At the DFT-HSE06 level, ZnAl2Se2S2 (C2) shows a calculated direct band gap of 3.59 eV and a calculated E_g (with SOC) of 3.49 eV.

At the DFT-HSE06 level, CuHg2InSe4 (I-42m) shows a calculated direct band gap of 0.22 eV and a calculated E_g (with SOC) of 0.13 eV.

At the DFT-HSE06 level, Cs2Mg3SnP4 (Cm) shows a calculated direct band gap of 0.76 eV and a calculated E_g (with SOC) of 0.76 eV.

At the DFT-HSE06 level, Al4CO4 (Cmc21) shows a calculated direct band gap of 5.31 eV.

At the DFT-HSE06 level, Rb2ZnSnSe4 (I-42m) shows a calculated direct band gap of 2.76 eV and a calculated E_g (with SOC) of 2.62 eV.

At the DFT-HSE06 level, Ag2BeSiS4 (Pc) shows a calculated direct band gap of 3.59 eV and a calculated E_g (with SOC) of 3.55 eV.

According to DFT-HSE06, InGa2AlO6 (P-1) has a calculated direct band gap of 4.13 eV.

At the DFT-HSE06 level, langbeinite-type Rb2Ca2(SO4)3 shows a calculated direct band gap of 7.33 eV.

Experimentally, Zn2TiO4 (cubic inverse spinel, Fd-3m) has an optical gap of 3.56 eV (direct Tauc plot, phase assigned within multiphase powder, diffuse reflectance Tauc plot). Experimentally, Zn2TiO4 (spinel, Fd-3m) has a density of 5.12 g/cm³. At the DFT-HSE06 level, Zn2TiO4 (P4322) shows a calculated direct band gap of 4.24 eV, a D_calc of 5.32 g/cm3 and an E_hull (compound itself excluded from the hull) of 18 meV per atom.

At the DFT-HSE06 level, Si2H2S3 (P-421c) shows a calculated direct band gap of 4.24 eV.

At the r2SCAN+rVV10 level, Ba2HfO4 (I4/mmm) shows a calculated direct band gap of 3.96 eV.

According to DFT-HSE06, Sr3WO6 (R-3) has a calculated direct band gap of 4.75 eV and a calculated E_g (with SOC) of 4.70 eV.

At the DFT-HSE06 level, Cu2BeGeS4 (I-42m) shows a calculated direct band gap of 1.62 eV and a calculated E_g (with SOC) of 1.53 eV.

In the lab, Bi2Te3 (R-3m) shows a smallest direct gap of 0.18 eV and a band gap of 0.13 eV (trigonal). According to DFT-HSE06, rhombohedral Bi2Te3 has a calculated direct band gap of 1.06 eV and a calculated E_g (with SOC) of 0.00 eV.

When CaMn2O4 (Pbcm) is measured, the density is 4.64 g/cm³ (marokite, single crystal). At the DFT-HSE06 level, marokite (CaMn2O4) shows a calculated direct band gap of 3.90 eV, a D_calc of 4.64 g/cm3 and an E_hull (compound itself excluded from the hull) of -52 meV per atom.

According to DFT-HSE06, perovskite YGaO3 (Pnma) has a calculated direct band gap of 5.92 eV.

As measured, CaF2 (Fm-3m) has a smallest direct gap of 12.1 eV (far-UV reflectance) and a density of 3.18 g/cm³ (natural). According to DFT-HSE06, fluorite CaF2 has a calculated direct band gap of 9.62 eV, a D_calc of 3.17 g/cm3 and an E_hull (compound itself excluded from the hull) of -1390 meV per atom.

At the r2SCAN+rVV10 level, InAl4Sb5 (Imm2) shows a calculated direct band gap of 1.35 eV and a calculated E_g (with SOC) of 1.10 eV.

According to DFT-HSE06, CaSnGeO5 (P-1) has a calculated direct band gap of 4.55 eV, a D_calc of 5.03 g/cm3 and an E_hull (compound itself excluded from the hull) of -16 meV per atom.

At the DFT-HSE06 level, SrTi2O5 (Cmcm) shows a calculated direct band gap of 3.94 eV.

According to DFT-HSE06, Cd2SbBr (I-42d) has a calculated direct band gap of 1.27 eV and a calculated E_g (with SOC) of 1.13 eV.

According to DFT-HSE06, FeAsTe (P21/c) has a calculated direct band gap of 1.62 eV and a calculated E_g (with SOC) of 1.51 eV.

In the lab, GaAs (zincblende, F-43m) shows a band gap of 1.42 eV (298 K). At the DFT-r2SCAN level, wurtzite GaAs (P63mc) shows a calculated direct band gap of 0.97 eV.

According to DFT-HSE06, Li2Mg2Si4O11 (P-1) has a calculated direct band gap of 7.00 eV.